Calculated properties

According to SCAN, MgPt4PdSb in P4/mmm ((001)-plane biaxial strain: -0.75%) has a DOS within ~0.2 eV of EF of 0.364 states/eV per atom.
According to vdW-DF2, C8H2I4O4 in C2/m (remark: doubtful: it includes the strain energy of another functional's geometry) has an E_f of -0.42 eV/atom.
At the DFT-r2SCAN level, IrCo8 in I4/mmm (8 GPa) shows a DOS within ~0.2 eV of EF of 0.792 states/eV per atom, a spin polarization P close to the Fermi level of -68.71 % and a largest atomic spin magnetic moment of 1.980 μB.
At the PBEsol+SOC level, ScTiPd6 in P4/mmm (remark: doubtful) shows a DOS within ~0.2 eV of EF of 0.551 states/eV per atom.
Measurements on YPb2 (phase not stated) find a formation enthalpy of -111.7 kJ/mol (direct isoperibol calorimetry). At the MACE-MPA-0 (machine-learned potential) level, YPb2 in Cmcm shows an E_f of -0.40 eV/atom.
In the lab, C10H14MgN4O8 (P-1) shows a volume of 9.69 Å³/atom (293 K, diffraction). At the PET-MAD-S 1.6+D3(BJ) (machine-learned potential) level, C10H14MgN4O8 in P-1 shows an atomic volume of 9.1 Å³ per atom.
According to DFT-r2SCAN, Sc6YInAl4N12 in Cm has an E_f of -1.57 eV/atom.
At the M08-SO level, C2H6Cd in P21/c (at 1 GPa) shows a calculated bandgap energy of 6.81 eV.